Mo2AsB (P-6m2) by PBEsol -> B_0 240 GPa
coloradoite (HgTe) by PET-OMAD-S (machine-learned potential) -> B_0 37 GPa; vs experiment: bulk modulus 43 GPa (zincblende)
TiAl2B6 (R-3m) by LDA -> B_0 226 GPa
HfTi2N3 (P-3m1) by SevenNet-0 (machine-learned potential) -> B_0 278 GPa
AlB2P2As (I-4m2) by PET-OMAD-S (machine-learned potential) -> B_0 121 GPa
rock-salt BaO, external pressure of 1.5 GPa by LDA -> B_0 93 GPa; vs experiment: BaO (6-coordinated, Fm-3m) at ambient pressure: bulk modulus 66.2 GPa
NaYSe2 (R-3m) by LDA -> B_0 46 GPa
AuGa2 (Fm-3m), on the lattice of PtGa2 by r2SCAN -> B_0 134 GPa
HfZr3N4 (I4/mmm) by MACE-MPA-0 (machine-learned potential) -> B_0 258 GPa
rock-salt BaTe, uniaxially strained by -0.75% along [110] by PBEsol -> B_0 33 GPa; vs experiment: unstrained BaTe (Fm-3m): bulk modulus 29.4 GPa
HfPtSi (F-43m) by PET-OMAD-S (machine-learned potential) -> B_0 155 GPa
zinc-blende ZnSe (F-43m), -1% biaxial strain in the (111) plane by PBEsol -> B_0 70 GPa; vs experiment: unstrained ZnSe (F-43m): bulk modulus 61.8 GPa
CsCl-type YCu by PBE -> B_0 72 GPa; vs experiment: bulk modulus 70.1 GPa (single crystal, from measured single-crystal elastic constants)
NaCl by PBE -> B_0 24 GPa; vs experiment: bulk modulus 24.9 GPa
TaP (I41md) by PBEsol -> B_0 220 GPa; vs experiment: bulk modulus 225 GPa (synchrotron XRD in a diamond anvil cell)
SnGe3O8 (Immm) by PBEsol -> B_0 214 GPa
W3Nb2 (R-3m) by SevenNet-l3i5 (machine-learned potential) -> B_0 247 GPa
PbCdSe2 (R-3m) by LDA -> B_0 67 GPa
InAl2BN4 (P-42m), uniaxially strained by +2% along [001] by PBEsol -> B_0 204 GPa
D022 VAl3 (I4/mmm) by PBEsol -> B_0 128 GPa
HfWTiC3 (P3m1) by PET-OMAD-S (machine-learned potential) -> B_0 276 GPa
wurtzite BeO by PBEsol -> B_0 217 GPa; vs experiment: bulk modulus 220 GPa
rock-salt LiBr (Fm-3m) by PBEsol -> B_0 29 GPa; vs experiment: bulk modulus 23.8 GPa (rocksalt, 293 K)
ZnO, uniaxially strained by +2.25% along [0001] by PBEsol -> B_0 142 GPa; vs experiment: ZnO (wurtzite, P63mc): bulk modulus 142.6 GPa (x-ray diffraction under pressure)